Calculated properties

crystal  symmetry  case  functional  remark  result  measured
rock-salt GaN  Fm-3m  -  WC  -  calculated maximum bandgap in the neighbourhood of the Fermi energy 0.552 eV; calculated energy gap between occupied and unoccupied states 0.552 eV  GaN (wurtzite, P63mc): band gap 3.4 eV (optical)
ordered Hf0.8Zr0.2S2  C2/m, monoclinic  sulfur-site arsenic (As_S) (site 1 of 5), 10% As doping  HSE06+D3(BJ)  -  calculated maximum bandgap in the neighbourhood of the Fermi energy 0.367 eV; calculated energy gap between occupied and unoccupied states 0.000 eV  -
MgGaAlO4 (magnesium gallium aluminum oxide)  C2/m, monoclinic  -  HSE06  -  calculated maximum bandgap in the neighbourhood of the Fermi energy 5.610 eV; calculated energy gap between occupied and unoccupied states 5.610 eV  -
Ga3Al3PAs5  Pmm2, orthorhombic  neutral antisite gallium on the arsenic sublattice (Ga_As) (next to 4 Al), 24 atoms per supercell  HSE06  doubtful: the moment doesn't fit the electron count, so bands are partly filled on this k-mesh  calculated maximum bandgap in the neighbourhood of the Fermi energy 0.386 eV; calculated energy gap between occupied and unoccupied states 0.000 eV; total magnetization of the cell 1.5 Bohr magnetons; maximum local spin moment 0.281 Bohr magnetons  -
ScAgPtO4 (scandium silver platinum oxide)  Imma, orthorhombic  -  HSE06  -  calculated maximum bandgap in the neighbourhood of the Fermi energy 2.336 eV; calculated energy gap between occupied and unoccupied states 2.336 eV  -
ordered ZnS0.75Se0.25  Cm, monoclinic  sulfur-site iodine (I_S) (site 1 of 6), on 1 of 12 sublattice sites  HSE06  doubtful: the cell, or its vacuum, may be too small for this result  calculated maximum bandgap in the neighbourhood of the Fermi energy 2.014 eV  -
CaBi2SnO6 (calcium bismuth tin oxide)  R3, rhombohedral  tin-site titanium (Ti_Sn), on 1 of 4 sublattice sites  mBJ  -  calculated maximum bandgap in the neighbourhood of the Fermi energy 3.836 eV; calculated energy gap between occupied and unoccupied states 3.836 eV  -
Pb3Zr2TiO9 (lead zirconium titanium oxide)  Cm, monoclinic  -  HSE06  -  calculated maximum bandgap in the neighbourhood of the Fermi energy 3.785 eV; calculated energy gap between occupied and unoccupied states 3.785 eV  -